{"compound": "Sr2HfNiO6", "space_group": "P4/mmm", "system": "-2.25% biaxial strain in the (110) plane, other dimensions held", "method": "LDA", "remark": "doubtful: the average over energy may be far from the value at the Fermi level itself, and can even change the other way", "density of states N(E) averaged over approximately EF ± 0.2 eV [states/eV per atom]": 0.977}
{"compound": "CsPO2", "space_group": "P3_121", "method": "SevenNet-0 (machine-learned potential)", "K0 [GPa]": 8}
{"compound": "Nb4W2CoAg", "space_group": "R-3m", "system": "at the lattice parameters of Nb4W2CoCu", "method": "HSE06", "magnetic moment per atom [μB/atom]": 0.18}
{"compound": "Cr2Pd3Pt5", "space_group": "Pm", "system": "magnetic ordering: ferromagnetic", "method": "LDA", "magnetic moment per atom [μB/atom]": 0.40}
{"compound": "CsNaO8BrCl", "space_group": "R3m", "method": "r2SCAN", "median energy of optical transitions [eV]": 11.62}
{"compound": "InGa3N3Sb", "space_group": "Cm", "system": "ε_biax = +1.2% in the (001) plane", "method": "AM05", "atomic volume [Å^3/atom]": 19.2}
{"compound": "BaZrV2O8", "space_group": "P-3m1", "method": "BLYP", "remark": "doubtful: it includes the strain energy of another functional's geometry", "E_form [eV/atom]": -3.02}
{"compound": "CdZn2HgSe3Te", "space_group": "Cc", "method": "HSE06", "atomic volume [Å^3/atom]": 27.5}
{"compound": "Au2HgSiSe3Te", "space_group": "Cm", "system": "at the lattice parameters of Ag2HgSiSe3Te", "method": "HSE06", "remark": "doubtful", "calculated energy gap [eV]": 0.43}
{"compound": "stannite Cu2HgGeS4", "method": "HISS", "calculated min. direct gap [eV]": 1.652, "measured": "Cu2HgGeS4 (high-temperature orthorhombic, Pmn21): band gap = 1.6 eV"}
{"compound": "C15 HfCo2", "space_group": "Fd-3m", "method": "PBEsol", "elastic stiffness c44 [GPa]": 119.0, "largest single-site spin moment (m_max) [μB]": 0.162, "Poisson's ratio (Voigt–Reuss–Hill average)": 0.270, "polycrystalline P-wave velocity [km/s]": 5.112, "transverse sound velocity vt of the polycrystalline aggregate [km/s]": 2.869, "Debye temperature (elastic) [K]": 404.9, "measured": "Debye temperature = 368 K (from elastic constants)"}
{"compound": "Au4MnNiGe2S8", "space_group": "Amm2", "method": "PBEsol", "atomic volume [Å^3/atom]": 20.2}
{"compound": "Ag2NiSnS4", "space_group": "I-4", "method": "LDA", "density of states N(E) averaged over approximately EF ± 0.4 eV [states/eV per atom]": 0.651, "largest single-site spin moment (m_max) [μB]": 0.287}
{"compound": "Ti4AuIn3", "space_group": "P4/mmm", "method": "r2SCAN+SOC", "atomic volume [Å^3/atom]": 18.3}
{"compound": "Cu8AgAu", "space_group": "P2/m", "method": "PET-OMat-S (machine-learned potential)", "K0 [GPa]": 132}
{"compound": "urea phase IV (CH4N2O)", "system": "1 GPa", "method": "r2SCAN+D3(BJ)", "lowest Γ-point phonon frequency excluding acoustic modes (imaginary reported as negative) [cm-1]": 89.83}
{"compound": "BaTiO3", "space_group": "Amm2", "method": "r2SCAN+D3(BJ)-ATM", "calculated min. direct gap [eV]": 3.006, "measured": "BaTiO3 (P4mm): smallest direct gap = 3.05 eV (298 K, optical absorption)"}
{"compound": "Hg4STe3", "space_group": "R3m", "method": "Stillinger-Weber (force field)", "remark": "without LO-TO splitting", "highest optical phonon frequency at Γ [cm-1]": 315}
{"compound": "Cu4ZnHgGe2S2Se6", "space_group": "Cm", "method": "SevenNet-l3i5+D3(BJ) (machine-learned potential)", "atomic volume [Å^3/atom]": 21.4}
{"compound": "KYS2", "space_group": "P6_3/mmc", "method": "PBEsol", "harmonic mean of the directional hole effective masses [mₑ]": 0.660, "isotropic shear modulus μ (Hill approximation) [GPa]": 29.12, "VRH-averaged elastic modulus E [GPa]": 72.25, "elastic stiffness c11 [GPa]": 92.91, "elastic stiffness c12 [GPa]": 29.17}
{"compound": "BaSrZrTaO6", "space_group": "P4/nmm", "system": "+0.75% shear strain between [001] and [110]", "method": "PBEsol", "calculated energy gap [eV]": 0.00}
{"compound": "NaAuO2", "space_group": "Cmcm", "system": "+1% uniaxial deformation along [010]", "method": "PBEsol", "remark": "doubtful", "harmonic mean of the directional hole effective masses [mₑ]": 2.047}
{"compound": "Rb2ZnGeSe4", "space_group": "I-42m", "method": "HSE03", "calculated energy gap [eV]": 2.62}
{"compound": "Ba3Ta2CrO9", "space_group": "P-3m1", "system": "+2% uniaxial deformation along [0001]", "method": "MN12-SX", "largest single-site spin moment (m_max) [μB]": 2.807}
{"compound": "HfZrVTe6", "space_group": "R3", "method": "rev-vdW-DF2", "density of states N(E) averaged over approximately EF ± 0.2 eV [states/eV per atom]": 0.515, "degree of spin polarisation around EF [%]": 62.06, "largest single-site spin moment (m_max) [μB]": 1.572}
{"compound": "MnIr3Al2", "space_group": "P-3m1", "system": "magnetic moments in a 90° spiral", "method": "PBEsol", "calculated energy gap [eV]": 0.00}
{"compound": "NbOs3", "space_group": "Pm-3m", "method": "HSE06", "remark": "doubtful", "elastic stiffness c11 [GPa]": 573.1}
{"compound": "CrSb2", "space_group": "Pnn2", "system": "+1% uniaxial strain along [100]", "method": "PBEsol", "density of states N(E) averaged over approximately EF ± 0.4 eV [states/eV per atom]": 0.423, "largest single-site spin moment (m_max) [μB]": 2.493, "E(ε) − E(0) [meV/atom]": 0.789, "σ_uniaxial (tensile > 0) [GPa]": 1.135, "measured": "unstrained CrSb2 (orthorhombic marcasite, Pnnm): ordered moment = 1.9 μB (for Cr, neutron diffraction)"}
{"compound": "In2BiTe", "space_group": "R-3m", "method": "HSE06", "atomic volume [Å^3/atom]": 29.9}
{"compound": "Mo4CoNi3Si4", "space_group": "Pm", "method": "MACE-MPA-0 (machine-learned potential)", "K0 [GPa]": 242}
{"compound": "FeNi2Au", "space_group": "R-3m", "method": "PBEsol+SOC", "density of states N(E) averaged over approximately EF ± 0.2 eV [states/eV per atom]": 0.900, "largest single-site spin moment (m_max) [μB]": 2.704, "largest absolute orbital contribution to an atom's magnetic moment [μB]": 0.060}
{"compound": "EuMnAlIn2", "space_group": "P4/mmm", "method": "HSE06", "remark": "doubtful: it includes the strain energy of another functional's geometry", "E_form [eV/atom]": 0.06}